First-principles data

Ca2MgO3 in No. 164
functional: the RPA on formation and cohesion (on r²SCAN's orbitals)
cohesive energy by the RPA: 5.07 eV per atom
formation energy by the RPA: -3.10 eV per atom

CdTh5Se4 in No. 87
functional: r²SCAN+rVV10
volume: 27 Å³/atom

Mn2As2Se5 in P63/mmc
functional: r²SCAN+rVV10
net magnetic moment: 0.0 μB/atom

ScNiSi2 in Cmcm, (001) surface, no spin
functional: DFT-r2SCAN
surface energy: 1.6 J/m2

RbBi2VO6 in Cc
functional: r²SCAN+rVV10
bulk modulus: 48 GPa

Ga2SiS5 in No. 14
functional: r²SCAN+rVV10
density: 3.14 g/cm³
energy above competing phases: 19 meV/atom
cohesive energy: 4.06 eV/atom

rocksalt thorium(IV) carbide in No. 225
functional: the RPA on the volume (on r²SCAN's orbitals)
volume by the RPA: 19.33 Å³ per atom

Mo3S7 in Cmcm
functional: r²SCAN+rVV10
density: 4.26 g/cm³
energy above competing phases: 273 meV/atom
cohesive energy: 4.57 eV/atom
states at Fermi level: 0.05 per eV per atom

ScAlNb2Te6 in P-3m1
functional: HSE06+D3
net magnetic moment: 0.0 μB/atom

CuBeO2 in No. 131
functional: DFT-HSE06
mean altermagnetic splitting in HSE06: 0.255 eV

Sr3Nb2O8 in No. 166
functional: r²SCANh
calculated band gap: 5.8 eV

FePd2 in No. 139
functional: DFT-r2SCAN
shear modulus: 63 GPa
Young's modulus: 169 GPa

Fe3Ga5O12 in No. 4
functional: DFT-r2SCAN
net magnetic moment: 0.0 μB/atom

molybdenum(V) oxide (Mo2O5) in No. 15
functional: r²SCAN+U
density: 4.27 g/cm³
energy above competing phases: 35 meV/atom

BaRh2SiS6 in No. 5
functional: DFT-r2SCAN
volume: 22 Å³/atom

ScCoPt2 in No. 139
functional: DFT-r2SCAN
formation energy: -0.8 eV/atom

GaSbS3 in No. 62, (001)-oriented surface
functional: r²SCAN+rVV10
ionization energy: 5.8 eV

nickel(II) orthosilicate (Ni2SiO4) in No. 51
functional: r²SCAN+U
volume: 10 Å³/atom
expt.: Ni2SiO4 (Pnma): volume = 10.11 Å³/atom (diffraction)

Ni2CrRuO6 in No. 148
functional: r²SCAN+U
bulk modulus: 198 GPa

Co2NiCu3As3 in No. 38
functional: r²SCAN+rVV10
density: 8.62 g/cm³
energy above competing phases: 173 meV/atom
cohesive energy: 4.06 eV/atom
states at Fermi level: 0.56 per eV per atom

CoNi2B in No. 62
functional: DFT-r2SCAN
calculated band gap: 0.0 eV

ordered Ge0.75Si0.25O2 in No. 154
functional: DFT-r2SCAN
shear modulus: 31 GPa
Young's modulus: 75 GPa

Pt3Zn5Sn2 in No. 164
functional: DFT-r2SCAN
net magnetic moment: 0.0 μB/atom

ZnHfN in No. 7, no spin
functional: DFT-r2SCAN
formation energy: -1.2 eV/atom